Calculated properties

With BEEF-vdW, we obtain for a copper dopant on a nickel site (site 2 of 2) in Ni3GeS2Se2 (C2) (substitution level 1/12) (remark: doubtful: it includes the strain energy of another functional's geometry) a substitution energy E_sub of 0.03 eV.
With DFT-PBEsol, we obtain for a neutral lithium-site vacancy in FrLiMgTe2 (francium lithium magnesium telluride) (I-4m2) (25-atom supercell, elemental reference states) an E_f of 2.79 eV.
With DFT (LDA), we obtain for a neutral indium-site vacancy (site 4 of 4) in In6P2As3Sb (Pmm2) (24-atom supercell, elemental reference states) (remark: doubtful) an E_f of 2.49 eV.
Calculations on a neutral C interstitial in Ba6AgN (R-3) (32-atom cell) with GAM yield a density of electronic states g(E) within roughly 0.4 eV on either side of the Fermi level of 1.137 states/eV per atom.
With DFT-HSE06, we obtain for a (0001) thin film of Ir3Rh intermetallic (approximately 11 Å thick) a theoretical electronic band gap of 0.00 eV.
With DFT-HSE06, we obtain for a neutral lead-site vacancy (next to 3 S and 3 Se) in MgPb2S2Se (P3m1) (24-atom supercell, elemental reference states) an E_f of 2.56 eV.
Calculations on Zr4IrGa intermetallic (I422) with DFT-r2SCAN yield an a-axis length of 6.666 Å and a cell length c of 5.415 Å.
Calculations on the (101) surface of Zn2GeTe4 (I-42m) (10.6 Å film) with HSEsol yield an electron affinity (EA) of 3.99 eV.
With PET-OMAD-S (machine-learned potential), we obtain for Sr2Pd2Ga intermetallic (Fdd2) (remark: without LO-TO splitting) a highest phonon wavenumber at q = 0 (without LO–TO splitting) of 219 cm⁻¹.
With PBEsol+DMFT, we obtain for the (11-20) facet of Mn2Rh3Ge (manganese rhodium germanide) (P-3m1) (4.2 Å thin film) a maximum dynamically screened moment of a d shell in the paramagnetic state of 4.005 μ_B and a largest instantaneous d-electron local moment of 4.099 μ_B.
Calculations on manganese silicon telluride (P-31c) with DFT-r2SCAN (remark: not the ground state) yield an a-axis length of 7.076 Å and a cell length c of 14.46 Å. Measurements on it find a = 7.032, c = 14.249 Å (300 K, powder XRD).
Calculations on the (110) facet of Mg4CuO5 (magnesium copper oxide) (I4/mmm) (4.2 Å thin film) with DFT-PBEsol yield a theoretical electronic band gap of 0.00 eV.
Calculations on the neutral indium self-interstitial in In4Se3S (Pm) (32-atom supercell, elemental reference states) with DFT (LDA) (remark: doubtful) yield an E_f of 1.64 eV.
With DFT-PBEsol, we obtain for a neutral iron-site vacancy (next to 4 Co and 4 Fe) in MnFe3Co intermetallic (I4mm) (25-atom supercell) a mean outward relaxation of the nearest neighbours around the defect of -0.042 Å and a maximum atomic displacement in the host lattice of 0.051 Å.
With DFT-r2SCAN, we obtain for a nickel dopant on a niobium site in L12 NbRu3 (substitution level 1/8) a density of electronic states g(E) within roughly 0.4 eV on either side of the Fermi level of 1.051 states/eV per atom.
With DFT-r2SCAN, we obtain for Rh3Ti intermetallic (Pmmn) a density of electronic states g(E) within roughly 0.4 eV on either side of the Fermi level of 0.938 states/eV per atom.